Calculated properties

crystal & symmetry & case & observed & theory & remark & result \\
\hline
Pd2Au & I4/mmm & neutral Au-on-Pd antisite, 27-atom cell, Pd-rich & - & r2SCAN+SOC & - & E$_f$ 0.09 eV \\
WSrO$_4$ & Cmc2$_1$, no. 36 & (110) facet, 7.5 Å thin film & - & PBEsol & - & E$_{vac}$ − E$_{CBM}$ 2.47 eV \\
Bi$_2$Sn$_3$PdSr$_3$ & P-62m, no. 189 & (10-10) facet, 14.1 Å thin film & - & r2SCAN & - & γ$_{surf}$ 0.37 J/m2 \\
SnInY$_4$C$_2$ & P-6m2, no. 187 & (11-20) facet, 7.1 Å thin film & - & r2SCAN & - & work function φ 2.28 eV \\
SnGaBaH & P3m1, no. 156 & substitutional As impurity at the Sn site, 1 out of 9 & - & HSE06 & - & calculated largest eigenvalue gap in the neighborhood of the Fermi level 0.300 eV; calculated electronic gap between occupied and empty levels 0.000 eV \\
Al$_2$Cu$_2$Ni & Cm, no. 8 & (010) facet, 3.5 Å thin film & - & vdW-DF3-opt2 & - & calculated energy band gap 0.00 eV \\
Nb$_3$C$_2$ & R-3c, no. 167 & neutral Nb vacancy defect, supercell of 40 atoms, under carbon-rich conditions & - & r2SCAN & - & E$_f$ 3.53 eV \\
PbHgO$_3$ & R-3, no. 148 & (11-20) facet, 11.6 Å thin film & - & LDA & doubtful: it includes the strain energy of another functional's geometry & γ$_{surf}$ 0.90 J/m2 \\
RuScK$_2$O$_6$ & Fm-3m, no. 225 & neutral O vacancy defect, calculated in a cell of 40 atoms & - & mBEEF & - & near-Fermi-level density of states (DOS, window half-width ≈ 0.4 eV) 0.484 states/eV per atom \\
BaCeN2 & P63/mmc & - & a = 3.651, c = 12.66 Å (X-ray and neutron powder diffraction) & HSE06 & - & lattice constant a 3.637 Å; length of lattice vector c 12.61 Å; volumetric mass density 7.024 g cm⁻³; average distance from each atom to its closest neighbor 2.533 Å; separation of the closest pair of atoms 2.423 Å \\
Ag$_3$IrY$_4$ & P4/mmm, no. 123 & (110) facet, 4.9 Å thin film & - & PBEsol & - & γ$_{surf}$ 1.05 J/m2 \\
CaSr$_4$Ba & P4/mmm, no. 123 & - & - & mBEEF & - & near-Fermi-level density of states (DOS, window half-width ≈ 0.2 eV) 1.209 states/eV per atom \\
AgPtY$_2$ & P4/mmm, no. 123 & substitutional Al impurity at the Pt site, 1 out of 8 & - & PBEsol & - & near-Fermi-level density of states (DOS, window half-width ≈ 0.4 eV) 0.679 states/eV per atom \\
InPt$_6$Cr & P4/mmm, no. 123 & neutral Cr-on-Pt antisite defect (next to 4 Cr and 8 Pt), calculated in a cell of 32 atoms & - & PBEsol & doubtful & mean outward displacement of first-shell atoms from the defect site -0.043 Å; maximum atomic displacement in the host lattice 0.056 Å \\
NiRhMg$_2$Sb$_2$ & Ibam, no. 72 & - & - & MACE-MPA-0 (machine-learned potential) & without LO-TO splitting & ω$_{max}$(Γ) 238 cm-1 \\
1T-TaTe$_2$ & P-3m1, no. 164 & sheet, 1L nanosheet & - & rVV10 & - & work function φ 4.52 eV \\